First-principles data

hcp Ru in P63/mmc
functional: PET-OMat-S (machine-learned potential)
volume: 13.8 Å³ per atom
experiment: volume 13.57 Å³/atom (diffraction)

Cu2ZnHfS4 in P-42m
functional: vdW-DF3-opt2
volume: 19.6 Å³ per atom